First-principles data

AlGa2In2P5 [R3m], at 1.5 GPa / PBE / me*: 0.10 m₀
Al2Sc4InN7 [I4mm] / PET-MAD-S 1.6 (machine-learned potential) / frequency of the lowest Γ-point optical mode (negative values denote imaginary frequencies): -135.6 cm-1
LaFeAl2O6 [I-42m] / CHGNet 0.3.0 (machine-learned potential) (remark: not the ground state; without LO-TO splitting) / highest Γ-point phonon frequency: 728 cm-1
rock-salt SnTe [Fm-3m], at 1.5 GPa / PBE0 (remark: doubtful: the cells may be in different spin or electronic states, so their differences needn't come from the stated change) / theoretical smallest valence-to-conduction band gap at the same k-point: 0.573 eV; vs experimental value: SnTe (Fm-3m) at ambient pressure: band gap 0.2 eV
ZnSn5O6 [Pmm2], -1% uniaxial strain along [010] / PET-OMat-S+D3(BJ) (machine-learned potential) / volume: 17.2 Å³ per atom
TiRb3F7 [P4/mbm], -1.5% uniaxial strain along [100] / PBE+U / theoretical energy band gap: 3.33 eV
Al3SbAs2 [I-4m2] / r2SCAN+rVV10 / Hill shear modulus: 39.31 GPa / Young's modulus E in the Hill approximation: 99.48 GPa / elastic constant C11: 132.0 GPa / elastic constant C12: 28.69 GPa / elastic constant C13: 52.48 GPa
MnCoB2 [I-4m2] / r2SCAN / density of states within about 0.2 eV of the Fermi energy: 0.471 states/eV per atom / spin polarization near the Fermi level: 4.58 % / largest local spin magnetic moment μ_spin: 2.078 μB
SnRuSr2O6 [C2/m], +1% biaxial strain in the (100) plane / LDA / net magnetization: 0.20 μB per atom
CaCsBr2I [Pmma] / AM05 / volume: 39.2 Å³ per atom
RuMoWO9 [P4mm] / SevenNet-0 (machine-learned potential) (remark: without LO-TO splitting) / highest Γ-point phonon frequency: 967 cm-1
Ti3HfO8 [P-4m2] / LDA / theoretical energy band gap: 2.02 eV
Y2TaNbO8 [C2], +2% biaxial strain in the (001) plane / PBEsol / theoretical smallest valence-to-conduction band gap at the same k-point: 3.944 eV
ZrGeO4 [P4/nbm] / PBEsol (remark: without LO-TO splitting) / highest Γ-point phonon frequency: 799 cm-1; vs experimental value: ZrGeO4 (I41/a): highest zone-centre phonon 802 cm⁻¹ (powder, Raman spectroscopy)
cubic ScN / r2SCAN / νH: 0.187 / speed of sound (longitudinal, polycrystalline): 10.13 km s⁻¹ / shear sound speed (polycrystalline): 6.285 km s⁻¹ / Debye temperature derived from elastic moduli: 914.8 K; vs experimental value: Debye temperature 721 K
GaIn3Te4 [P3m1] / PBE0@PBE / theoretical smallest valence-to-conduction band gap at the same k-point: 1.304 eV
Co2Ag3Cu [P2/m], +2.25% shear strain between [100] and [010] / PBEsol / net magnetization: 0.56 μB per atom
Ag2Mg [P6_3/mmc] / PET-OMat-S (machine-learned potential) / structural energy difference relative to the Fd-3m form: -4.21 meV/atom
TiPrO3 [R-3c], +2% biaxial strain in the (0001) plane / PBE / density of states within about 0.2 eV of the Fermi energy: 1.339 states/eV per atom / spin polarization near the Fermi level: 74.69 % / largest local spin magnetic moment μ_spin: 2.149 μB / strain energy: 12.69 meV/atom / average in-plane stress (tensile positive): 4.746 GPa; vs experimental value: unstrained TiPrO3 (phase not stated): ordered moment 1.35 μB (for Pr, 7 K, neutron diffraction)
ZrTiSn2S8 [P2/m] / LDA / volume: 20.4 Å³ per atom
BaSrHfTiO6 [F-43m], -1.6% biaxial strain in the (001) plane / PET-MAD-S 1.6 (machine-learned potential) / strain energy: 8.163 meV/atom / average in-plane stress (tensile positive): -6.365 GPa
SbBP2 [P3m1] / PBE / frequency of the lowest Γ-point optical mode (negative values denote imaginary frequencies): 72.44 cm-1
FePO3 [R3m], -1.5% biaxial strain in the (0001) plane / PBEsol (remark: doubtful) / strain energy: 4.902 meV/atom
SiO2 [P6222] / mBJ / theoretical energy band gap: 8.29 eV; vs experimental value: SiO2 (amorphous): band gap 8.9 eV (approximate)